First-principles data

DFT-PBE run on LuNaO2 in I41/amd, +0.75% biaxial strain in the (001) plane finished: (001) out-of-plane strain = -0.722 %
GW (G0W0 from PBE) run on ordered Hf0.5Ti0.5S2 in P3m1 finished: calculated direct gap Eg,dir = 1.556 eV
RPBE run on InSc2BN4 in Cm, -0.75% biaxial strain in the (010) plane (remark: doubtful: this method may have relaxed the cell to another structure than the given one) finished: electron effective mass m* = 0.33 m_e
DFT-PBEsol run on NiO, nanosheet, on the lattice of SnO finished: density of states N(E) averaged over approximately EF ± 0.2 eV = 0.959 states/eV per atom, spin polarization ratio near the Fermi energy = 35.34 %, maximum local spin moment = 0.150 Bohr magnetons
WC run on CuAu-ordered Ga0.5Al0.5N finished: calculated direct gap Eg,dir = 2.783 eV
DFT-r2SCAN run on CrMnTe2 in Pmma, started as Pmma (remark: doubtful: it relaxed to a cell whose proportions differ from the given one's by over 8%) finished: formation energy from the elements = -0.43 eV atom⁻¹
mBJ run on LuO8ScTa2 in P2 (remark: doubtful) finished: hole eff. mass (directional harmonic avg.) = 2.946 m_e
DFT-PBEsol run on MnP-type IrSi in Pnma finished: volume per atom = 14.0 A^3/atom; vs experimental value: volume = 13.99 Å³/atom (diffraction)
PET-OMat-S (machine-learned potential) run on IrPt3Si4 in Pm (remark: without LO-TO splitting) finished: highest phonon wavenumber at q = 0 (without LO–TO splitting) = 423 cm-1
MACE-MPA-0 (machine-learned potential) run on AgCd2H3O in P4/mmm finished: formation energy from the elements = 0.03 eV atom⁻¹
rVV10 run on BCFeSc in P4mm (remark: doubtful: it includes the strain energy of another functional's geometry) finished: formation energy from the elements = -0.21 eV atom⁻¹
DFT-PBEsol run on ordered Ge0.5Si2.5C in R3m, +1% biaxial strain in the (0001) plane finished: volume per atom = 14.5 A^3/atom
PET-OMAD-S (machine-learned potential) run on HgZn3S4 in Pm, +3% biaxial strain in the (010) plane, other dimensions held (remark: without LO-TO splitting) finished: highest phonon wavenumber at q = 0 (without LO–TO splitting) = 309 cm-1
DFT-r2SCAN run on MoSe6Zr2 in C2/m (remark: not the ground state; doubtful: it includes the strain energy of another functional's geometry) finished: formation energy from the elements = -1.16 eV atom⁻¹
MACE-MPA-0 (machine-learned potential) run on orthorhombic B2Ru, +0.8% biaxial strain in the (001) plane finished: volume per atom = 9.0 A^3/atom; vs experimental value: unstrained B2Ru (Pmmn): volume = 8.97 Å³/atom (diffraction)
r2SCAN+rVV10 run on GeBiSbTe4 in R-3m, +2% uniaxial strain along [1-100] finished: electron effective mass m* = 0.14 m_e
DFT-HSE06 run on ordered Sc0.5In0.5N in R-3m finished: calculated direct gap Eg,dir = 3.768 eV
DFT-r2SCAN run on Cd2MgTe4Zn in P3m1 finished: volume per atom = 33.2 A^3/atom
optB88-vdW run on F5P in P63/mmc, on the lattice of AsF5 (remark: doubtful) finished: hole eff. mass (directional harmonic avg.) = 9.181 m_e
MS2 run on AlN3ScY in C2/m finished: hole eff. mass (directional harmonic avg.) = 0.384 m_e
DFT (LDA) run on AsFeInN in P3m1 finished: formation energy from the elements = -0.07 eV atom⁻¹
DFT-HSE06 run on LaLiO6TiZr in P2/m finished: calculated band gap Eg = 3.37 eV
DFT-PBE run on AlAsInSb in R3m, on the lattice of InGaAsSb finished: calculated band gap Eg = 0.00 eV
MACE-MPA-0 (machine-learned potential) run on AlCMn3 in Pm-3m finished: formation energy from the elements = -0.26 eV atom⁻¹